We ran r²SCAN+D3(BJ) on triclinic CdZnI3Br (P1, No. 1) and found that its calculated VBM–CBM gap is 3.3 eV. We ran HSE12s on tetragonal BaSr2Ca3 (P4/mmm, No. 123) and found that its calculated VBM–CBM gap is 0.0 eV. We ran HSE06 on rhombohedral Sn2Si7C (R3m, No. 160) (+1.5% biaxial strain in the (0001) plane, other dimensions held) and found that its calculated VBM–CBM gap is 0.0 eV. When Li2TlPO4 (I-42m) (-1.5% uniaxial strain along [100]) is calculated with LAK, the calculated VBM–CBM gap is 3.9 eV. We ran HISS on monoclinic AlInSi2S6 (Cm, No. 8) (+1.2% uniaxial strain along [100]) and found that its calculated VBM–CBM gap is 2.3 eV. We ran HSE06 on chalcopyrite AgAlS2 (I-42d, No. 122) and found that its calculated VBM–CBM gap is 3.1 eV. Experiment gives it a band gap of 3.13 eV (single crystal, room-temperature gap). We ran r2SCAN on tetragonal Fr2AsCl5 (I4mm, No. 107) and found that its calculated VBM–CBM gap is 3.5 eV. When B3N2P (C222) is calculated with HSE06, the calculated VBM–CBM gap is 2.4 eV. When GdIr3Pt2 (P6/mmm) is calculated with PBEsol+SOC, the calculated VBM–CBM gap is 0.0 eV. When wurtzite BeO (P63mc, No. 186) (+5.4% shear strain between [0001] and [1-100]) is calculated with HSE06, the calculated VBM–CBM gap is 9.4 eV. Experimentally, unstrained BeO (wurtzite, P63mc) has a band gap of 10.6 eV. When trigonal ZrPtS2Te2 (P3m1, No. 156) is calculated with HSE06, the calculated VBM–CBM gap is 0.0 eV. When tetragonal Zn2Mg3Te5 (I-4m2, No. 119) is calculated with PBEsol, the calculated VBM–CBM gap is 1.7 eV.